Simulation summary

According to DFT-PBEsol, Ru2LaKO6 (space group Amm2, No. 38) ((001) biaxial strain, ε_∥ = +3.6%, ε_⊥ = 0) (remark: without LO-TO splitting) has a maximum zone-center phonon frequency (no LO-TO splitting) of 648 cm-1.
According to PET-OMat-S (machine-learned potential), SC16 gallium arsenide (2 GPa) (remark: without LO-TO splitting) has a maximum zone-center phonon frequency (no LO-TO splitting) of 246 cm-1. Experiment gives GaAs (F-43m) at ambient pressure a highest zone-centre phonon of 267.5 cm⁻¹ (zone-centre TO phonon).
According to PET-OMAD-S (machine-learned potential), ordered Sc0.5In0.5N (space group R-3m, No. 166) ((0001) biaxial strain, ε = -1.2%) (remark: without LO-TO splitting) has a maximum zone-center phonon frequency (no LO-TO splitting) of 583 cm-1.
At the PET-OMat-S+D3(BJ) (machine-learned potential) level, AlScGaN3 (space group Imm2, No. 44) (remark: without LO-TO splitting) shows a maximum zone-center phonon frequency (no LO-TO splitting) of 643 cm-1.
According to EAM (force field), NiCoFe2 (space group R-3m, No. 166) (remark: without LO-TO splitting) has a maximum zone-center phonon frequency (no LO-TO splitting) of 295 cm-1.
According to DFT-PBEsol, ordered Mg0.5Zn0.5GeO3 (space group R3, No. 146) (remark: without LO-TO splitting) has a maximum zone-center phonon frequency (no LO-TO splitting) of 681 cm-1.
At the SevenNet-l3i5 (machine-learned potential) level, SnZnLa6C2 (space group P4/mmm, No. 123) (remark: without LO-TO splitting) shows a maximum zone-center phonon frequency (no LO-TO splitting) of 338 cm-1.
According to MACE-MPA-0+D3(BJ) (machine-learned potential), TiZr2S3Se3 (space group P3m1, No. 156) (remark: without LO-TO splitting) has a maximum zone-center phonon frequency (no LO-TO splitting) of 324 cm-1.